Simulation summary

Y2Mo4O15 (yttrium molybdenum oxide) [P21/c] | PBE0 | lattice parameter a 6.910 Å | unit cell dimension b 9.575 Å | unit-cell parameter c 10.635 Å | crystallographic angle β 104.82 ° [experiment: a = 6.811, b = 9.583, c = 10.512 Å (monoclinic, single crystal, 293 K, single-crystal X-ray diffraction, on the paper's own axes)]
LaNi12B6 (lanthanum nickel boride) [Cmc21] | optB86b-vdW | lattice parameter a 9.569 Å | unit cell dimension b 7.377 Å | unit-cell parameter c 11.036 Å [experiment: a = 9.598, b = 7.414, c = 11.075 Å (diffraction, on the paper's own axes)]
Pb7O4(BO3)Br3 [C2/c] | MS2 | lattice parameter a 16.254 Å | unit cell dimension b 8.926 Å | unit-cell parameter c 21.328 Å | crystallographic angle β 97.45 °
CsDyZnTe3 (cesium dysprosium zinc telluride) [Cmcm] | PBEsol | lattice parameter a 4.338 Å | unit cell dimension b 16.796 Å | unit-cell parameter c 11.487 Å [experiment: a = 4.384, b = 16.709, c = 11.619 Å (153 K, diffraction, on the paper's own axes)]
wadeite-type K2Si4O9 | PBE | lattice parameter a 6.702 Å | unit-cell parameter c 9.631 Å [experiment: a = 6.612, c = 9.51 Å (diffraction)]
YNiGe3 [Cmmm] | B3LYP | lattice parameter a 4.125 Å | unit cell dimension b 21.723 Å | unit-cell parameter c 4.155 Å [experiment: a = 4.06, b = 21.529, c = 4.063 Å (SmNiGe3-type orthorhombic, powder XRD, on the paper's own axes)]
chalcopyrite CuInS2 [I-42d] | PBE+D3 | lattice parameter a 5.505 Å | unit-cell parameter c 11.096 Å [experiment: a = 5.52 Å (chalcopyrite, 300 K)]
L12 FePd3 [Pm-3m] | rVV10 | lattice parameter a 3.918 Å [experiment: a = 3.851 Å (cP4, L1_2 type)]